Calculated properties

DFT (r2SCAN) run on tetragonal Cu2NaAsSe4 (P-42m) finished: reflectance (589 nm) = 35.06 %, n at 589 nm = 2.215, Im(ñ) at 589 nm = 1.819, n at 193 nm = 1.714, Im(ñ) at 193 nm = 1.579
DFT (r2SCAN) run on monoclinic SnIn7Ni4Rh2 (Pm), same cell size and shape as Rh2Pt4In7Sn finished: mean nearest-neighbour (NN) spacing = 2.667 Å, avg. NN distance at the Ni site (8 neighbors) = 2.768 Å
PET-OMat-S (machine-learned potential) run on wurtzite BP finished: atomic volume = 11.8 Å³ per atom [experiment: BP (F-43m): volume 11.77 Å³/atom (diffraction)]
hybrid DFT (HSE06) run on La4Ni3PtO10 (P-1) finished: calculated energy band gap = 2.84 eV
r2SCAN+rVV10 run on tetragonal CoCrCaC2 (I-4m2) finished: net magnetization = 0.28 μB per atom
PET-OMat-S (machine-learned potential) run on tetragonal Zn3Ta2Hf (P4/mmm) finished: ΔHf = 0.05 eV/atom
B3LYP run on trigonal Zn5PbSe4Te2 (P3m1) finished: calculated direct band gap = 1.448 eV
WC run on HfTiZr2O2 (P1), at 4.5 GPa finished: electronic density of states near the Fermi level (within about 0.4 eV) = 0.383 states/eV per atom
GW (G0W0@HSE06) run on BaSrO4 (C2/m), at 8 GPa finished: calculated direct band gap = 5.098 eV, median optical transition energy E_med = 13.02 eV
DFT (r2SCAN) run on tetragonal HfCs2Br5I (I4mm), -2% equibiaxial strain in (110) finished: atomic volume = 37.5 Å³ per atom
DFT-PBEsol run on hexagonal Ni5Gd (P6/mmm) finished: electronic density of states near the Fermi level (within about 0.2 eV) = 1.114 states/eV per atom, spin polarisation in the vicinity of the Fermi level = -13.29 %, largest local magnetic moment (spin contribution) = 6.755 Bohr magnetons
DFT (LDA) run on hexagonal MoV2S6 (P-6m2) finished: net magnetization = 0.10 μB per atom
DFT (r2SCAN) run on CsKNa2Cd4P4 (I4mm) finished: electron effective mass = 0.12 m0
hybrid DFT (HSE06) run on cubic HgCa3O (Pm-3m), same cell size and shape as Ca3ZnO (remark: doubtful) finished: VRH shear modulus G = 40.69 GPa, polycrystalline Young's modulus (Hill) = 97.34 GPa, C11 = 93.34 GPa, C12 = 33.39 GPa, Poisson's ratio (Voigt–Reuss–Hill average) = 0.196, longitudinal sound speed in the polycrystalline material = 4.671 km s⁻¹
DFT-PBEsol run on monoclinic CsHTe (P21/m), external pressure of 1 GPa finished: atomic volume = 30.7 Å³ per atom
DFT (r2SCAN) run on BeSnGe2P4 (I-4) finished: crystallographic density Dx = 3.985 g/cm3, mean nearest-neighbour (NN) spacing = 2.276 Å, unit-cell edge length a = 5.676 Å, unit-cell edge length c = 10.27 Å, avg. NN distance at the Sn site (4 neighbors) = 2.568 Å
SevenNet-l3i5 (machine-learned potential) run on orthorhombic Ga2PbAgBa (Imm2) finished: VRH shear modulus G = 12.74 GPa, polycrystalline Young's modulus (Hill) = 34.82 GPa, Poisson's ratio (Voigt–Reuss–Hill average) = 0.367, longitudinal sound speed in the polycrystalline material = 2.863 km s⁻¹, transverse sound velocity vt of the polycrystalline aggregate = 1.313 km s⁻¹, elastic-constant Debye temperature TD = 147.6 K
rVV10 run on monoclinic Ni2VTe6 (C2/m), external pressure of 6 GPa finished: atomic volume = 23.2 Å³ per atom
DFT (r2SCAN) run on tetragonal Nb7Si (I4/mmm) finished: electronic density of states near the Fermi level (within about 0.2 eV) = 1.058 states/eV per atom
hybrid DFT (HSE06) run on cubic IrTaGe (P-43m) finished: calculated energy band gap = 0.00 eV [experiment: IrTaGe (cubic half-Heusler (LiAlSi-type), F-43m): band gap 1.64 eV (ceramic, 300 K, UV-vis diffuse reflectance)]
DFT-PBEsol run on PbFCl-type YSF finished: bulk elastic modulus = 115 GPa
DFT-PBEsol run on rhombohedral Al2Zr6BC (R-3m) finished: atomic volume = 18.6 Å³ per atom
PBEsol+DMFT run on tetragonal RuLaC2 (P41) finished: largest long-lived d-shell local moment in the paramagnetic state = 0.130 Bohr magnetons, largest unscreened (instantaneous) d-shell local moment = 1.544 Bohr magnetons, quasiparticle mass enhancement = 1.134
r2SCAN+D3(BJ) run on monoclinic TaTe2 (C2/m), external pressure of 3 GPa finished: electronic density of states near the Fermi level (within about 0.2 eV) = 0.339 states/eV per atom
DFT-PBEsol run on orthorhombic AuLuBaS2Te (Cmcm) finished: atomic volume = 26.6 Å³ per atom
HSE06@PBE run on monoclinic Si5Ge3Sn2 (Cm), uniaxial [001] strain of -0.75% finished: calculated direct band gap = 0.888 eV
DFT (r2SCAN) run on Ta3W2Mo3 (Pmmm), +2% biaxial strain in the (001) plane, other dimensions held finished: reflectance (589 nm) = 53.49 %, n at 589 nm = 3.360, Im(ñ) at 589 nm = 3.144, n at 193 nm = 1.177, Im(ñ) at 193 nm = 3.151
OFR2 run on tetragonal Al2Ru3Mn (P4/mmm) (remark: not the ground state) finished: net magnetization = 0.37 μB per atom
r2SCAN+rVV10 run on trigonal Re2Mo2S3Te5 (P3m1), external pressure of 1 GPa finished: unit-cell edge length a = 3.406 Å, unit-cell edge length c = 26.27 Å, crystallographic density Dx = 8.169 g/cm3, mean nearest-neighbour (NN) spacing = 2.580 Å, min. Te–1NN distance = 2.679 Å, distance from Te to its farthest first-shell neighbor = 2.712 Å
DFT-PBEsol run on HfZr4N5 (I4/mmm) finished: ΔHf = -1.97 eV/atom
vdW-DF3-opt2 run on orthorhombic Sn2CuTe3 (Immm) finished: electronic density of states near the Fermi level (within about 0.2 eV) = 0.401 states/eV per atom
DFT (LDA) run on orthorhombic NiPtCoSi3 (Pmm2) finished: electronic density of states near the Fermi level (within about 0.2 eV) = 0.548 states/eV per atom